First-principles data

Sc2Zr2O7 [Fd-3m] | PBEsol (remark: doubtful) | hole effective mass (harmonic mean over directions): 1.109 m₀
Ba2ZrSnO6 [P4/mmm], -2.4% biaxial strain in the (001) plane | PBEsol (remark: without LO-TO splitting) | top zone-centre optical mode: 685 cm⁻¹
Heusler FeCo2Ge [No. 225] | PBEsol (remark: doubtful) | average volume per atom: 11 Å³/atom
TiZrGe [No. 63], biaxial ε_∥ = +1.2%, (001) plane | r2SCAN+SOC | calculated E_gap: 0.0 eV
γ-TiFeH2 [No. 65], biaxial ε_∥ = -1.6%, (001) plane | CHGNet 0.3.0 (machine-learned potential) | average volume per atom: 7 Å³/atom [experiment: unstrained TiFeH2 (P2/m): volume 7.78 Å³/atom (diffraction)]
gallium phosphide | PBEsol | density ρ: 4.165 g/cm3 | mean NN distance: 2.354 Å | lattice parameter a: 5.435 Å | average P-site bond length (4 nearest neighbors): 2.354 Å [experiment: density 4.13 g/cm³ (theoretical density), a = 5.449 Å (cubic, 300 K)]
ScSn3N4 [No. 221] | PBE | density ρ: 6.839 g/cm3 | mean NN distance: 2.403 Å | lattice parameter a: 4.806 Å | average N-site bond length (6 nearest neighbors): 2.403 Å
CoAgAl [No. 156], constrained to the CoCuAl lattice | WC | net magnetic moment μ: 0.2 μB per atom
ordered In0.75Ga0.25Te [No. 65] | PBEsol | average volume per atom: 28 Å³/atom
ZrSi5Ge6 [No. 156] | SCAN (remark: doubtful) | density of states N(E) averaged over approximately E_F ± 0.4 eV: 0.158 states/eV per atom
niobium nitride [No. 225] | PBEsol | polycrystalline P-wave velocity: 7.817 km/s | aggregate shear-wave velocity V_S: 4.012 km/s | Debye temperature from elastic constants: 610.9 K [experiment: Debye temperature 363 K (calorimetric, heat capacity); NbN (hexagonal epsilon-NbN, P63/mmc): longitudinal speed of sound 8.77 km/s (ceramic, 300 K, ultrasonic interferometry), transverse speed of sound 4.91 km/s (ceramic, 300 K, ultrasonic interferometry)]
SrZn3O4 [No. 166] | SevenNet-l3i5+D3(BJ) (machine-learned potential) | elastic stiffness coefficient c44: 50.08 GPa
MgTiO3 [C2/c] | LAK (remark: doubtful: it includes the strain energy of another functional's geometry) | enthalpy of formation: -3.2 eV atom⁻¹ [experiment: MgTiO3 (R-3): formation enthalpy -1571.8 kJ/mol (298 K)]
ScTaN2 [No. 194], +2.25% [11-20]/[0001] shear strain | PBE | mean NN distance: 2.191 Å | shortest Sc–neighbor distance in the first coordination shell: 2.187 Å | maximum first-shell Sc–neighbour separation r_max: 2.233 Å
SrTaNb2O6 [Amm2] | PBE (remark: doubtful) | density of states N(E) averaged over approximately E_F ± 0.2 eV: 0.312 states/eV per atom
boron oxide [No. 167] | PBE0@PBE | calculated smallest valence-to-conduction band gap at the same k-point: 7.640 eV